First-principles data

Task: estimate the PBEsol result for Sc₃FeRh₂ (P4/mmm, No. 123) (remark: without LO-TO splitting).
Answer: highest zone-center phonon frequency 298 cm⁻¹

Task: estimate the PET-OMat-S+D3(BJ) (machine-learned potential) result for Ba3Al2WO9 (P-3m1) (remark: without LO-TO splitting).
Answer: highest zone-center phonon frequency 748 cm⁻¹

Q: What does optB88-vdW give for ordered Ge₀.₆Si₀.₄ (I4₁/amd, No. 141) (remark: without LO-TO splitting)?
A: The highest zone-center phonon frequency is 448 cm⁻¹.

Task: estimate the optPBE-vdW result for Ag₂GaAlSe₄ (I4̄2m, No. 121) (remark: without LO-TO splitting).
Answer: highest zone-center phonon frequency 347 cm⁻¹

Task: estimate the r2SCAN+D3(BJ) result for Hg3Te2Cl2 (I213) (remark: without LO-TO splitting).
Answer: highest zone-center phonon frequency 185 cm⁻¹

Q: What does PET-OMat-S (machine-learned potential) give for CoPtBr₆ (R3̄, No. 148) (remark: without LO-TO splitting)?
A: The highest zone-center phonon frequency is 207 cm⁻¹.

As measured, In2O3 (Ia-3) has a highest zone-centre phonon of 636 cm⁻¹ (at 10 K, by Raman spectroscopy, on a single crystal).
Q: What does PBEsol give for In₂O₃ (Pbcn, No. 60) (remark: without LO-TO splitting)?
A: The highest zone-center phonon frequency is 598 cm⁻¹.

Q: What does PET-OMAD-S (machine-learned potential) give for MgHg2ZnS4 (I-42m) (remark: without LO-TO splitting)?
A: The highest zone-center phonon frequency is 334 cm⁻¹.

Q: What does MACE-MPA-0 (machine-learned potential) give for SrCaO2 (I41/amd) (remark: without LO-TO splitting)?
A: The highest zone-center phonon frequency is 342 cm⁻¹.

Q: What does r²SCAN give for InGa₂BSb₄ (R3m, No. 160) (remark: without LO-TO splitting)?
A: The highest zone-center phonon frequency is 530 cm⁻¹.

In experiments on NiSi (Pnma), the highest zone-centre phonon is 398 cm⁻¹ (film, Raman scattering at room temperature).
Task: estimate the SevenNet-l3i5 (machine-learned potential) result for MnP-type NiSi (Pnma) (-1% uniaxial strain along [100]) (remark: without LO-TO splitting).
Answer: highest zone-center phonon frequency 358 cm⁻¹

Task: estimate the PET-MAD-S 1.6 (machine-learned potential) result for HfPt₂Ga (P6₃/mmc, No. 194) (fixed TiPt₂Ga cell) (remark: without LO-TO splitting).
Answer: highest zone-center phonon frequency 242 cm⁻¹

Q: What does r2SCAN+rVV10 give for NbWSe₄ (Cm, No. 8) (remark: without LO-TO splitting)?
A: The highest zone-center phonon frequency is 298 cm⁻¹.

Q: What does r²SCAN give for Ge4SSeTe2 (R3m) (-1.5% biaxial strain in the (0001) plane) (remark: without LO-TO splitting)?
A: The highest zone-center phonon frequency is 250 cm⁻¹.

Task: estimate the PBEsol result for SnPb₅S₂Te₄ (Cm, No. 8) (remark: without LO-TO splitting).
Answer: highest zone-center phonon frequency 170 cm⁻¹

Task: estimate the r²SCAN result for MoPtAl2 (P4/mmm) (-1% biaxial strain in the (001) plane) (remark: without LO-TO splitting).
Answer: highest zone-center phonon frequency 360 cm⁻¹

Task: estimate the PET-OMat-S (machine-learned potential) result for Bi2ZrO5 (Cmc21) (on the lattice of Bi2TiO5) (remark: without LO-TO splitting).
Answer: highest zone-center phonon frequency 775 cm⁻¹

Q: What does PBEsol give for Cd₃Hg₃S₄Se₂ (P3m1, No. 156) (remark: without LO-TO splitting)?
A: The highest zone-center phonon frequency is 285 cm⁻¹.

Experimentally, unstrained Cu2ZnSnS4 (I-4) has a highest zone-centre phonon of 352 cm⁻¹ (single crystal, polarised Raman scattering).
Q: What does r²SCAN give for kesterite-type Cu₂ZnSnS₄ (biaxial ε∥ = +1.2%, (001) plane) (remark: without LO-TO splitting)?
A: The highest zone-center phonon frequency is 338 cm⁻¹.

Task: estimate the MACE-MPA-0+D3(BJ) (machine-learned potential) result for SnZr₂S₃Se₃ (P3m1, No. 156) (remark: without LO-TO splitting).
Answer: highest zone-center phonon frequency 317 cm⁻¹

Task: estimate the SevenNet-0 (machine-learned potential) result for Cu₂InGaSe₂S₂ (Fmm2, No. 42) (-2.25% [010] uniaxial strain) (remark: without LO-TO splitting).
Answer: highest zone-center phonon frequency 283 cm⁻¹

Q: What does HSE06 give for In₅Ga₂P₅As₂ (R3m, No. 160) (ε_biax = +1.5% in the (0001) plane, all other strains zero) (remark: without LO-TO splitting)?
A: The highest zone-center phonon frequency is 362 cm⁻¹.

Task: estimate the PET-OMat-S (machine-learned potential) result for Ge3S2Se (C2/c) (remark: without LO-TO splitting).
Answer: highest zone-center phonon frequency 199 cm⁻¹

Task: estimate the PET-OMat-S (machine-learned potential) result for HfTi₂Ru (P4/mmm, No. 123) (remark: without LO-TO splitting).
Answer: highest zone-center phonon frequency 285 cm⁻¹